Computed values

We ran DFT-PBEsol on TlPF6 (R-3m) (-0.8% biaxial strain in the (0001) plane) and found that its energy relative to the unstrained structure is 0.200 meV/atom and its half-trace of the in-plane stress tensor (compression negative) is -0.269 GPa.

We ran DFT-r2SCAN on hexagonal Cs₂AgAuTe₂ (P6̄m2, no. 187) (remark: without LO-TO splitting) and found that its maximum zone-center phonon frequency (no LO-TO splitting) is 135 cm^-1.

When hexagonal CuZn₂Ge (P6₃/mmc, no. 194) is calculated with DFT-PBEsol, the theoretical band-gap energy is 0.00 eV.

We ran DFT-PBEsol on Cu2ZnSnSe4 (I-42m) (remark: without LO-TO splitting) and found that its maximum zone-center phonon frequency (no LO-TO splitting) is 223 cm^-1. Experiment gives Cu2ZnSnSe4 (I-4) a highest zone-centre phonon of 236 cm⁻¹ (powder, Raman).

We ran DFT-r2SCAN on orthorhombic Rb₃InP₂ (Ibam, no. 72) and found that its cell volume per atom is 34.7 Å3/atom.

When HfZr3STe7 (P3m1) is calculated with r2SCAN+rVV10, the cell volume per atom is 29.9 Å3/atom.

When cubic Ru₂Si (Fm3̄m, no. 225) is calculated with DFT-PBEsol, the lowest Γ-point phonon frequency excluding acoustic modes (imaginary reported as negative) is 196.7 cm^-1, the e-ph coupling constant is 1.049 and the electronic MFP λe (T = 300 K) is 2.521 nm.

When Zr2MoPd (P4/mmm) is calculated with DFT-PBEsol, the cell volume per atom is 18.0 Å3/atom.